Computed values

We ran r2SCAN meta-GGA on Ca3Sn2O7 (Cmc21) and found that its bulk modulus is 147 GPa. We ran r²SCAN+rVV10 on In₅Te₆ (#166) and found that its bulk modulus is 35 GPa. We ran r²SCAN+rVV10 on TiK₃S₃ (#12) and found that its bulk modulus is 25 GPa. When Mn2Ru4GaGe (R-3m) is calculated with r2SCAN meta-GGA, the bulk modulus is 231 GPa. We ran r2SCAN meta-GGA on spinel Hf₃N₄ and found that its bulk modulus is 230 GPa. Measurements on Hf3N4 (phase not stated) find a bulk modulus of 227 GPa. We ran r²SCAN+U on WNiO₄ (#13) and found that its bulk modulus is 175 GPa. Experimentally, WNiO4 (P2/c) has a bulk modulus of 137 GPa (monoclinic wolframite, powder, high-pressure synchrotron XRD). We ran r2SCAN meta-GGA on ZnIr₂Sr₂ (#71) and found that its bulk modulus is 81 GPa. When MgV2O5 (Cmcm) is calculated with r2SCAN meta-GGA, the bulk modulus is 111 GPa. When Th₅Ge₄Te (#71) is calculated with r²SCAN+rVV10, the bulk modulus is 92 GPa. We ran r2SCAN meta-GGA on BiAsO4 (I41/a) and found that its bulk modulus is 143 GPa. When Ti2SiAs3 (P-4m2) is calculated with r2SCAN meta-GGA, the bulk modulus is 127 GPa. When CuTi₅Sb₃ (#193) is calculated with r2SCAN meta-GGA, the bulk modulus is 129 GPa. When MgCu₂GeTe₄ (#121) is calculated with r²SCAN+rVV10, the bulk modulus is 53 GPa. When CoSc₂GeSi (#12) is calculated with r2SCAN meta-GGA, the bulk modulus is 116 GPa. When V₄SrO₉ (#85) is calculated with r²SCAN+U, the bulk modulus is 55 GPa. When NaSi3BO8 (P-1) is calculated with r2SCAN meta-GGA, the bulk modulus is 76 GPa. Experimentally, it has a bulk modulus of 69 GPa (reedmergnerite, single crystal, high-pressure X-ray diffraction). When In₂MgY₃ (#65) is calculated with r2SCAN meta-GGA, the bulk modulus is 57 GPa. We ran r2SCAN meta-GGA on Ta₂YLi₂O₇ (#139) and found that its bulk modulus is 118 GPa. We ran r2SCAN meta-GGA on CuY₂Te (#63) and found that its bulk modulus is 66 GPa. We ran r2SCAN meta-GGA on scheelite-type ReCsO₄ and found that its bulk modulus is 19 GPa. When Lu₂Se (#194) is calculated with r2SCAN meta-GGA, the bulk modulus is 66 GPa. When Mn₃TeO₆ (#148) is calculated with r²SCAN+U, the bulk modulus is 130 GPa. When ordered MgSn₀.₅Ge₀.₅N₂ (#31) is calculated with r2SCAN meta-GGA, the bulk modulus is 148 GPa. We ran r2SCAN meta-GGA on Pt₃Mn (#139) and found that its bulk modulus is 219 GPa.